Computed values

tetragonal TiVCu3Cd3 intermetallic [P4mm, no. 99] by DFT (PBEsol) => volume 15.5 A^3/atom
cubic Sr4SeS3 [Pm-3m, no. 221] by revTPSS => volume 28.5 A^3/atom
orthorhombic Li2Si2O5 [Ccc2, no. 37], +1% equibiaxial strain in (001) by DFT (PBEsol) => electron effective mass m* 0.55 m_0
Cd3SeTe2 [P3m1] by DFT-LDA => lattice parameter a 4.452 angstrom, c-axis lattice parameter 10.88 angstrom, density 5.968 g/cm3, mean nearest-neighbour distance 2.694 angstrom, shortest Se–neighbor distance in the first coordination shell 2.610 angstrom, maximum first-shell bond length around selenium 2.672 angstrom
hexagonal HfTaFe4 intermetallic [P6_3mc, no. 186], biaxially strained by +1.5% in the (0001) plane, cell otherwise fixed by DFT (PBE) => computed energy band gap 0.00 eV
orthorhombic TaMo2ReS8 (tantalum molybdenum rhenium sulfide) [Pmm2, no. 25], -0.5% equibiaxial strain in (010) by r2SCAN+D3(BJ) => volume 17.8 A^3/atom
cotunnite-type BaH2 by TPSS => computed energy band gap 3.15 eV
monoclinic Ga3InO6 (gallium indium oxide) [Cm, no. 8], at p = 7.5 GPa by r2SCAN meta-GGA => computed direct band gap 2.671 eV; vs experiment: In0.5Ga1.5O3 (alloy, monoclinic beta-Ga2O3 type (dominant), C2/m): band gap 4.55 eV (film)
orthorhombic-I HfO2, -1.6% equibiaxial strain in (001) by DFT (PBEsol) => lattice parameter a 5.053 angstrom, lattice constant b 5.165 angstrom, c-axis lattice parameter 10.18 angstrom, density 10.52 g/cm3, mean nearest-neighbour distance 2.069 angstrom, shortest O–neighbor distance in the first coordination shell 2.033 angstrom; vs experiment: HfO2 (Pbca): a = 5.06, b = 10.017, c = 5.228 Å (diffraction, on the paper's own axes); unstrained HfO2 (tetragonal, P42/nmc): density 10.01 g/cm³ (high-temperature phase)
tetragonal Ba2CoSi2O7 [P-42_1m, no. 113], FM spin arrangement by DFT (PBEsol) => lattice parameter a 8.204 angstrom, c-axis lattice parameter 5.408 angstrom, density 4.578 g/cm3, mean nearest-neighbour distance 1.832 angstrom; vs experiment: Ba2CoSi2O7 (P-421m): a = 8.171, c = 5.337 Å (293 K, diffraction)
monoclinic Cr3Se4 (chromium selenide) [C2/m, no. 12], with the lattice vectors of Ni3Se4 by r2SCAN meta-GGA => D(E) averaged from about 0.2 eV below to about 0.2 eV above EF 0.312 states/eV per atom, spin polarization near EF 76.64 %, largest single-site spin moment (m_max) 2.957 μB
tetragonal Ti2BiAlO6 (titanium bismuth aluminum oxide) [P4/mmm, no. 123], at p = 5 GPa by r2SCAN meta-GGA => ΔV/V -2.481 %
monoclinic CoPtNi2Si4 (cobalt platinum nickel silicide) [Pm, no. 6], +2.4% equibiaxial strain in (001) by DFT-LDA => D(E) averaged from about 0.2 eV below to about 0.2 eV above EF 0.280 states/eV per atom, strain energy Es 14.08 meV per atom, half-trace of the in-plane stress tensor (compression negative) 7.308 GPa
monoclinic Ca2ZrPtO6 (calcium zirconium platinum oxide) [C2/m, no. 12] by PET-OMat-S (machine-learned potential) => shear modulus (VRH average) 63.59 GPa, isotropic Young's modulus in the Voigt–Reuss–Hill (VRH) scheme 165.1 GPa, Voigt-Reuss-Hill Poisson ratio ν_VRH 0.298, longitudinal wave speed cL in a polycrystal 5.970 km s⁻¹, transverse sound velocity vt of the polycrystalline aggregate 3.204 km s⁻¹, elastic-constant Debye temperature TD 460.2 K
cubic HfPd5 intermetallic [F-43m, no. 216], at p = 10 GPa by DFT-LDA => computed energy band gap 0.00 eV
SrMn2Sb2O8 [R-3] by PBE+U => lattice parameter a 5.398 angstrom, c-axis lattice parameter 22.55 angstrom
Bi3Sb3SeS2Te6, 2D form, -0.8% in-plane biaxial strain by DFT-LDA (remark: doubtful) => conduction band minimum below the vacuum level 4.22 eV
Cs2Fe2As2O7 [Imm2] by PBE+U => net spin moment 0.00 μB per atom
monoclinic InGa3Al2N6 (indium gallium aluminum nitride) [Cm, no. 8], -3% equibiaxial strain in (010) by DFT (PBEsol) => hole effective mass (harmonic mean over directions) 0.612 m_0, strain energy Es 23.75 meV per atom, half-trace of the in-plane stress tensor (compression negative) -10.71 GPa
tetragonal ZrNbN2 (zirconium niobium nitride) [P4/mmm, no. 123], biaxially strained by -4.5% in the (001) plane, cell otherwise fixed by revPBE => D(E) averaged from about 0.2 eV below to about 0.2 eV above EF 0.379 states/eV per atom, mean magnitude of the group velocity on the Fermi surface 9.163 10⁵ m/s, strain energy Es 118.4 meV per atom, half-trace of the in-plane stress tensor (compression negative) -41.32 GPa
gray As [R-3m] by DFT-LDA => volume 21.3 A^3/atom; vs experiment: volume 21.53 Å³/atom (diffraction)
CaSnO2 [P4mm] by PBE+D3(BJ) => computed direct band gap 1.751 eV
hawleyite (CdS) by DFT (PBEsol) => Voigt-Reuss-Hill Poisson ratio ν_VRH 0.370, longitudinal wave speed cL in a polycrystal 4.207 km s⁻¹, transverse sound velocity vt of the polycrystalline aggregate 1.911 km s⁻¹, elastic-constant Debye temperature TD 220.6 K; vs experiment: CdS (P63mc): longitudinal speed of sound 4.5 km/s (300 K), transverse speed of sound 1.76 km/s; CdS (hexagonal, P63mc): Poisson's ratio 0.38 (polycrystal, 293 K); CdS (wurtzite, P63mc): Debye temperature 219 K (0 K)
tetragonal CdAlS2F [P4/mmm, no. 123], with the lattice vectors of PbAlS2F by PET-MAD-S 1.6 (machine-learned potential) => incompressibility 66 GPa